First-principles data

ScInSe2 (P63/mmc), -2% biaxial strain in the (0001) plane by r²SCAN+rVV10 → volume 24 Å³/atom
FeAl (Imma, orthorhombic), biaxially strained by +3% in the (001) plane, cell otherwise fixed by r²SCAN+rVV10 → density of states within about 0.2 eV of the Fermi level 0.568 states/eV per atom, mean Fermi velocity 3.874 10⁵ m/s, spin polarisation near the Fermi level -57.33 %, largest spin moment on one atom 2.528 μB, energy relative to the unstrained cell 22.58 meV/atom, mean in-plane stress, positive in tension 8.816 GPa; vs measured: unstrained FeAl (Pm-3m): ordered moment = 0 μB (for Fe)
SbAsO4 (I41md, tetragonal) by MS-B86bl → formation energy -1.0 eV/atom
In4SbPBi2 (I-4) by r²SCAN+SOC (remark: doubtful: it includes the strain energy of another functional's geometry) → formation energy -0.2 eV/atom
TaNiTi2 (P4/mmm, tetragonal) by mBEEF → volume 15 Å³/atom
Ba2TlInBr5Cl (P1, triclinic) by GW (G0W0@PBEsol) → calculated smallest direct gap 5.358 eV
LaPbSbO6 (P312) by MACE-MPA-0+D3(BJ) (machine-learned potential) → formation energy -2.1 eV/atom
Cs2Li4Br3Cl3 (I222, orthorhombic) by HISS+SOC → mean electron effective mass 0.39 m_e
Ag2PbCl4 (C2/m, monoclinic) by LAK → calculated band gap 3.2 eV
SrZnOTe (P63mc, hexagonal) by MACE-MPA-0 (machine-learned potential) → bulk modulus 42 GPa
CsSnGaF6 (P1, triclinic), [001] axis strained uniaxially by -2.4% by PET-MAD-S 1.6+D3(BJ) (machine-learned potential) (remark: doubtful: this method may have relaxed the cell to another structure than the given one) → lowest optical phonon at the zone centre (negative if imaginary) 37.22 cm⁻¹
CsBrF2 (R-3m) by vdW-DF-cx → volume 23 Å³/atom